DFT (LDA) run on Au2InScSe3S in P1 (remark: doubtful: it relaxed to a cell whose proportions differ from the given one's by over 8%) finished: V/N = 22.3 Å3/atom
DFT (r2SCAN) run on AgI₃ in R3̄m finished: V/N = 39.8 Å3/atom
PBE0 run on Fr₂PI₃Br₂ in Cm finished: V/N = 48.5 Å3/atom
PET-OMAD-S (machine-learned potential) run on Ba₃Se₂Te in P3̄m1 finished: V/N = 37.4 Å3/atom
DFT-PBEsol run on BaTaNO₂ in P4mm finished: V/N = 13.9 Å3/atom
DFT-PBEsol run on MgAu4Sn in F-43m finished: V/N = 19.4 Å3/atom
DFT (r2SCAN) run on Co₂Ni₄Pt₃ in C2/m finished: V/N = 12.5 Å3/atom
hybrid DFT (HSE06) run on Co2InGe2 in C2/m finished: V/N = 14.9 Å3/atom
DFT-PBEsol run on Ca₂PSb₂ in Immm finished: V/N = 25.2 Å3/atom
rMS-RPBEl run on W₂MnRu in Fm3̄m finished: V/N = 14.3 Å3/atom
DFT (LDA) run on rock salt InN finished: V/N = 12.1 Å3/atom [measured: InN (P63mc): volume 15.39 Å³/atom (diffraction)]
PET-OMat-S+D3(BJ) (machine-learned potential) run on LiTaOsPb in F4̄3m finished: V/N = 16.2 Å3/atom
OFR2 run on InSnSb in F-43m finished: V/N = 30.0 Å3/atom
PBEsol+U run on Sr₂TiSnO₆ in I4/m finished: V/N = 12.7 Å3/atom
rVV10 run on Hg2Cl3I in Pmm2 finished: V/N = 30.4 Å3/atom
DFT (r2SCAN) run on L10 FePt in P4/mmm finished: V/N = 13.9 Å3/atom [measured: volume 13.70 Å³/atom (diffraction)]
DFT (r2SCAN) run on MgCd₂STe₂ in C2 finished: V/N = 27.8 Å3/atom
DFT (r2SCAN) run on Ir₂PdLi₃ in Cmmm finished: V/N = 12.4 Å3/atom
MACE-MPA-0 (machine-learned potential) run on PtRh in R3̄m finished: V/N = 14.9 Å3/atom
DFT (r2SCAN) run on AgHg₂InSe₄ in I4̄2m, (001) in-plane biaxial strain of -1% finished: V/N = 28.7 Å3/atom
WC run on LaCuO₃ in R3̄c, uniaxially strained by -1.2% along [112̄0] finished: V/N = 11.4 Å3/atom [measured: unstrained LaCuO3 (R-3c): volume 11.54 Å³/atom (diffraction)]
MACE-MPA-0 (machine-learned potential) run on Ru₅Pt₃ in Amm2 finished: V/N = 14.3 Å3/atom
SevenNet-0 (machine-learned potential) run on Mg₂CdZnO₄ in P4̄m2, uniaxially strained by -1% along [001] finished: V/N = 13.4 Å3/atom
SevenNet-0 (machine-learned potential) run on Cu₆Zn₂N in P4/mmm finished: V/N = 12.1 Å3/atom